DFT results

We ran HSE12s on Y2Co2SiGe [Imma] and found that its average volume per atom is 18 Å³/atom.
We ran PBEsol on NaH (sodium hydride) [Fm-3m, No. 225] and found that its average volume per atom is 14 Å³/atom. In the lab, it shows a volume of 14.53 Å³/atom (diffraction).
We ran r2SCAN on Ce3SnO8 [Pm-3m] and found that its average volume per atom is 13 Å³/atom.
When NiRu2Al3 [P-3m1, No. 164] is calculated with PBEsol, the average volume per atom is 13 Å³/atom.
When Mg4TaNbN6 [C2] is calculated with HSE06, the average volume per atom is 10 Å³/atom.
When ZrZn2Ge [I4/mmm] is calculated with PBEsol, the average volume per atom is 17 Å³/atom.
We ran PET-OMAD-S (machine-learned potential) on TaW4 [R-3m, No. 166] and found that its average volume per atom is 16 Å³/atom.
When ordered In0.25Ga0.5Al0.25As [Pmm2, No. 25] (+1.6% biaxial strain in the (100) plane) is calculated with r2SCAN+D3(BJ)-ATM, the average volume per atom is 24 Å³/atom.
When Ti2S [P6_3/mmc, No. 194] is calculated with mBEEF, the average volume per atom is 16 Å³/atom. As measured, Ti2S (Pnnm) has a volume of 14.72 Å³/atom (diffraction).
We ran SevenNet-0 (machine-learned potential) on TiNi2 [Cmcm, No. 63] (-1% uniaxial strain along [010]) and found that its average volume per atom is 12 Å³/atom.
We ran PBEsol on Cd4Zn3S5Te2 [R3m, No. 160] (at 4.5 GPa) and found that its average volume per atom is 23 Å³/atom.
We ran HSEsol on hcp Hf [P63/mmc] and found that its average volume per atom is 22 Å³/atom. Measurements on it find a volume of 22.38 Å³/atom (diffraction).
When PtNi2Al3 [P4/mmm, No. 123] is calculated with BEEF-vdW, the average volume per atom is 13 Å³/atom.
We ran r2SCAN on tetragonal zircon BiVO4 [I41/amd] (+1.6% biaxial strain in the (001) plane) and found that its average volume per atom is 15 Å³/atom. Experimentally, unstrained BiVO4 (I41/amd) has a volume of 14.63 Å³/atom (diffraction).
When VN [P-62m] is calculated with PBEsol, the average volume per atom is 9 Å³/atom. Experimentally, VN (Fm-3m) has a volume of 8.79 Å³/atom (diffraction).
When ordered BeTe0.75Se0.25 [Amm2, No. 38] (+3% biaxial strain in the (010) plane) is calculated with PET-MAD-S 1.6+D3(BJ) (machine-learned potential), the average volume per atom is 22 Å³/atom.
We ran SG4 on SrLiIn4Pd2 [Immm, No. 71] and found that its average volume per atom is 22 Å³/atom.
When RbAgSe [P4/nmm, No. 129] is calculated with r2SCANh, the average volume per atom is 28 Å³/atom.
We ran HSE06+D3(BJ) on HfZrSnS6 [Cm, No. 8] and found that its average volume per atom is 22 Å³/atom.
When L11 PtCu (at 9 GPa) is calculated with N12-SX, the average volume per atom is 13 Å³/atom.
When HfPtS2Se2 [P-3m1] is calculated with r2SCAN+D3(BJ), the average volume per atom is 22 Å³/atom.
We ran BEEF-vdW on PtSn2S5Se [P3m1, No. 156] (remark: doubtful: it relaxed to a cell whose proportions differ from the given one's by over 8%) and found that its average volume per atom is 25 Å³/atom.
We ran PET-MAD-S 1.6 (machine-learned potential) on MgCd4Te5 [R3m] (+1.5% uniaxial strain along [1-100]) and found that its average volume per atom is 35 Å³/atom.
We ran PBEsol on AgAuCuSbTe4 [P222] and found that its average volume per atom is 26 Å³/atom.